Computed values

Formula & Symmetry & System & Method & Volume [Å³/atom] & experiment \\
\hline
Ruddlesden–Popper Li2SrTa2O7 & I4/mmm, no. 139 & -1.2% biaxial strain in the (001) plane & SevenNet-l3i5 (machine-learned potential) & 12.2 & unstrained Li2SrTa2O7 (I4/mmm): volume 11.83 Å³/atom (diffraction) \\
SnSi2O6 & C2, no. 5 & at 3 GPa & r2SCAN meta-GGA & 13.0 & - \\
CsKTeCl6 & F-43m & +1% uniaxial strain along [110] & DFT (PBE) & 32.9 & - \\
Pd2Ge & P63/mmc, no. 194 & - & PET-OMat-S (machine-learned potential) & 15.3 & - \\
SrFe2HfO6 & R3, no. 146 & +1% biaxial strain in the (0001) plane & MACE-MPA-0 (machine-learned potential) & 12.4 & - \\
CaTiN2 & P-6m2 & - & r2SCAN meta-GGA & 13.7 & CaTiN2 (Pmmn): volume 13.41 Å³/atom (293 K, diffraction) \\
Y3LuO6 & R3, no. 146 & - & MACE-MPA-0 (machine-learned potential) & 14.6 & - \\
BaPt5 & P6/mmm, no. 191 & -1% biaxial strain in the (0001) plane & LAK & 20.2 & - \\
Cs2PbS3 & Cmcm, no. 63 & - & DFT (PBEsol) & 34.5 & - \\
Fe2Co3PtNi6 & Pm, no. 6 & - & EAM (force field) & 11.2 & - \\
AsAl2BN4 & Cm & at 6 GPa & DFT (PBEsol) & 9.2 & - \\
TaVO5 & C2/m & - & PET-MAD-S 1.6 (machine-learned potential) & 12.9 & TaVO5 (Pnma): volume 16.19 Å³/atom (diffraction) \\
La2FeAlO6 & Fm-3m, no. 225 & - & SevenNet-l3i5 (machine-learned potential) & 11.6 & - \\
Ba2CaTi3O9 & P-3m1, no. 164 & - & r2SCAN+rVV10 & 12.2 & - \\
hcp Cu & - & - & CHGNet 0.3.0 (machine-learned potential) & 11.8 & Cu (Fm-3m): volume 11.60 Å³/atom (diffraction) \\
Cr2AgTe4 & Fd-3m, no. 227 & +0.5% biaxial strain in the (001) plane & DFT (PBEsol) & 25.7 & unstrained Cr2AgTe4 (Fd-3m): volume 26.25 Å³/atom (diffraction) \\
IrRh & P4/mmm, no. 123 & - & vdW-DF-cx & 13.9 & - \\
NbOCl3 & P42/mnm, no. 136 & -2.4% biaxial strain in the (001) plane & PET-OMAD-S+D3(BJ) (machine-learned potential) & 20.5 & unstrained NbOCl3 (P42/mnm): volume 23.40 Å³/atom (diffraction) \\
ZrGeSn2S4Se4 & P3m1, no. 156 & - & rev-vdW-DF2 & 23.7 & - \\
TiCu & P-6m2, no. 187 & - & DFT (PBE) & 14.4 & TiCu (P4/mmm): volume 14.08 Å³/atom (diffraction) \\
Ta3TiSi8 & C222, no. 21 & +2.4% uniaxial strain along [010] & LAK & 14.7 & - \\
YGaN2 & P3m1 & +1.2% biaxial strain in the (0001) plane & PET-OMat-S (machine-learned potential) & 15.3 & - \\
AgCuAu2Sn2 & Immm, no. 71 & +0.75% uniaxial strain along [001] & PBE+D3(BJ) & 19.2 & - \\
Ag2PdO2 & Immm, no. 71 & - & LAK & 14.7 & volume 13.56 Å³/atom (diffraction) \\